Calculated properties

When B2Al4P5As (space group P3m1, No. 156) (+1.5% (0001) biaxial strain) is calculated with AM05, the strain energy per atom is 4.521 meV/atom and the average in-plane stress (σxx + σyy)/2 (tensile > 0) is 2.665 GPa. We ran HSE06 on Sn2MgO3 (space group Pmm2, No. 25) (at the lattice parameters of MgZn2O3) and found that its calculated electronic band gap is 0.0 eV. We ran PBEsol+D3(BJ) on ZnCs2Cl4 (space group I4/mmm, No. 139) and found that its hole conductivity effective mass (directional harmonic mean) is 0.886 m_0, its G_Hill is 6.74 GPa, its aggregate Young's modulus Y (VRH) is 18.60 GPa, its elastic tensor component C11 is 43.21 GPa and its elastic tensor component C12 is 14.31 GPa. We ran PBEsol on K5InO4 (space group P2/m) and found that its atomic volume is 23 Å3/atom. We ran PBEsol on ZnMgSe2 (space group R-3m, No. 166) and found that its enthalpy of formation is -0.8 eV per atom. We ran MACE-MPA-0+D3(BJ) (machine-learned potential) on 2H-SnS2 (space group P-3m1, No. 164) (+4.5% [11-20]/[1-100] shear strain) and found that its strain energy per atom is 6.566 meV/atom and its τ is 2.103 GPa. Experiment gives Al2GaN3 (alloy, P63mc) a band gap of 4.87 eV (film, optical transmittance and reflectance). We ran PBEsol on Al2GaN3 (space group I4/mmm, No. 139) (-1.6% (001) biaxial strain) and found that its calculated electronic band gap is 2.6 eV. We ran HSE06 on ScMg4Sr (space group F-43m, No. 216) (uniaxially strained by +0.8% along [110]) (remark: without LO-TO splitting) and found that its highest-frequency Γ mode without LO–TO splitting is 316 1/cm. When Pt2ZrS2Te4 (space group P3m1, No. 156) (+1.5% (0001) biaxial strain) is calculated with r2SCAN+rVV10, the cell length a is 3.900 Å, the c is 16.71 Å, the ρ is 7.964 g/cm³, the average distance from each atom to its closest neighbor is 2.680 Å, the shortest Zr nearest-neighbour distance is 2.889 Å and the longest Zr bond length in the first coordination shell is 2.892 Å. We ran r2SCANh on BaSiTe3 (space group P-1, No. 2) and found that its calculated electronic band gap is 1.9 eV. We ran r2SCAN on MgHg4S4Se (space group R3m) (+0.8% biaxial strain in the (0001) plane) and found that its lowest Γ-point phonon frequency excluding acoustic modes (imaginary reported as negative) is 18.61 1/cm. When MgLiKO2 (space group C2/m, No. 12) is calculated with MACE-MPA-0 (machine-learned potential) (remark: without LO-TO splitting), the highest-frequency Γ mode without LO–TO splitting is 567 1/cm.